| Formula | Space group | Case | measured | Method | Result |
|---|---|---|---|---|---|
| AlIn5As2Sb4 | P3m1 | - | - | PBE | unit-cell parameter a 4.539 angstrom; c-axis length 22.23 angstrom |
| LiNbO3-type MgSiO3 | - | - | MgSiO3 (enstatite, Pbca): band gap 8.8 eV (300 K, normal-incidence specular reflectance) | r²SCAN | theoretical maximum gap around the Fermi energy 6.436 eV; theoretical E_LUMO − E_HOMO 6.436 eV |
| alpha-Al2O3 | R-3c | - | band gap 8.8 eV (α (sapphire)) | PBE | theoretical smallest valence-to-conduction band gap at the same k-point 5.850 eV |
| PdPt3 | Pm-3m | (111) surface, 4.6 Å film | - | MACE-MPA-0 (machine-learned potential) | surface energy per unit area 1.56 J m⁻² |
| Ta4ZrC5 | C2/m | neutral vacancy on the C sublattice (next to 5 Ta and 1 Zr), 30-atom cell, from the pure elements | - | PBEsol | ΔE_f 0.61 eV |
| Al2Ga2InSb5(11-20) surface | R3m | 6.7 Å film | - | PBE | mean nearest-neighbour distance 2.707 angstrom; geometric slab thickness excluding atomic radii 5.295 angstrom; min. internuclear distance 2.674 angstrom |
| CdPbTe2(10-10) surface | R-3m | 7.8 Å film | - | MACE-MPA-0 (machine-learned potential) | surface energy per unit area 0.19 J m⁻² |
| 2H-SiC | P63mc | (11-20) surface, 12.3 Å film, hydrogen-capped | - | PET-OMAD-S (machine-learned potential) | surface energy γ relative to the bulk crystal and gas-phase H2 -0.024 J m⁻² |
| orthorhombic SnF2(001) surface | - | 8.2 Å film | - | PBEsol | theoretical smallest valence-to-conduction band gap at the same k-point 4.180 eV |
| Li3PSe4 | I-42m | - | - | RPBE+D3 | theoretical smallest valence-to-conduction band gap at the same k-point 1.966 eV |
| alpha-GeTe | R3m | neutral Te-on-Ge antisite, under +1.6% of biaxial strain in the (0001) plane, 32-atom cell, Ge-rich | - | SevenNet-0 (machine-learned potential) | ΔE_f 0.81 eV |
| CdMg4S5(100) surface | I-4m2 | 4.0 Å film | - | PW91 | VBM depth below vacuum 6.17 eV |
| Bi2MnTe4 | R-3m | 2D sheet, 2 layers | - | PBE+D3(BJ) | energy of cleavage 0.45 J m⁻² |
| β-AlLuB4 | - | - | a = 7.289, b = 9.286, c = 3.504 Å (298 K, diffraction, on the paper's own axes) | r²SCAN | unit-cell parameter a 7.264 angstrom; unit cell dimension b 9.248 angstrom; c-axis length 3.489 angstrom; ρ 6.948 g/cm3; mean nearest-neighbour distance 1.959 angstrom; avg. distance from Al to its 11 NNs 2.342 angstrom |
| Al2Li3 | R-3m | under +1% of biaxial strain in the (0001) plane ({111} on the underlying cubic axes) | - | PBEsol | electronic DOS in a window of about ±0.4 eV centered on the Fermi energy 0.193 states/eV per atom |
| rock-salt ZrN(001) surface | - | 15.9 Å film | - | optB88-vdW | electronic DOS in a window of about ±0.2 eV centered on the Fermi energy 0.345 states/eV per atom |